Task: estimate the PBEsol result for YFe2C6 (P-31m) (remark: doubtful: the cell's symmetry or starting geometry may have kept it from a lower structure).
Answer: V/N 12.0 Å^3/atom

In the lab, YCuS2 (Pnma) shows a volume of 21.06 Å³/atom (diffraction).
Q: What does r2SCAN give for YCuS2 (P-4m2)?
A: The V/N is 23.2 Å^3/atom.

Task: estimate the PBEsol result for Ti5Ta4 (I4/mmm).
Answer: V/N 17.0 Å^3/atom

Q: What does PBE give for ScRh3Co3Ge4 (P-6m2)?
A: The V/N is 14.3 Å^3/atom.

Q: What does SCAN give for γ-MoC (P-6m2)?
A: The V/N is 10.3 Å^3/atom.

Task: estimate the PBEsol result for CoPS (P2_1/c).
Answer: V/N 13.0 Å^3/atom

Q: What does optPBE-vdW give for CoIr2Pd2 (I4/mmm)?
A: The V/N is 14.2 Å^3/atom.

Experimentally, FeTe (P63/mmc) has a volume of 17.67 Å³/atom (diffraction).
Task: estimate the r2SCAN result for FeTe (P6_3/mmc).
Answer: V/N 20.0 Å^3/atom

Task: estimate the HSE06 result for Mg5Zr3 (I4/mmm).
Answer: V/N 22.1 Å^3/atom

Q: What does rVV10 give for ordered GaTeCl0.5Br0.5 (P-1) (P-1 ordering, 50% unlike pairs)?
A: The V/N is 32.2 Å^3/atom.

Q: What does r2SCAN give for Mn2FePd9 (P-3m1)?
A: The V/N is 14.7 Å^3/atom.

Task: estimate the PBEsol result for AuNi2La2 (Cmmm) (-2.4% isotropic strain within the (001) plane).
Answer: V/N 20.1 Å^3/atom

Task: estimate the PBEsol result for YNi2P2 (P4/nmm).
Answer: V/N 13.9 Å^3/atom

Q: What does HSE06 give for Al4Au2Sc3 (C2/m)?
A: The V/N is 18.5 Å^3/atom.

In experiments on ZrGeO4 (I41/a), the volume is 10.41 Å³/atom (diffraction).
Q: What does r2SCAN give for ZrGeO4 (R-3m)?
A: The V/N is 10.0 Å^3/atom.

Q: What does PET-OMat-S (machine-learned potential) give for MoIrO5 (Amm2) (at a pressure of 4 GPa)?
A: The V/N is 13.1 Å^3/atom.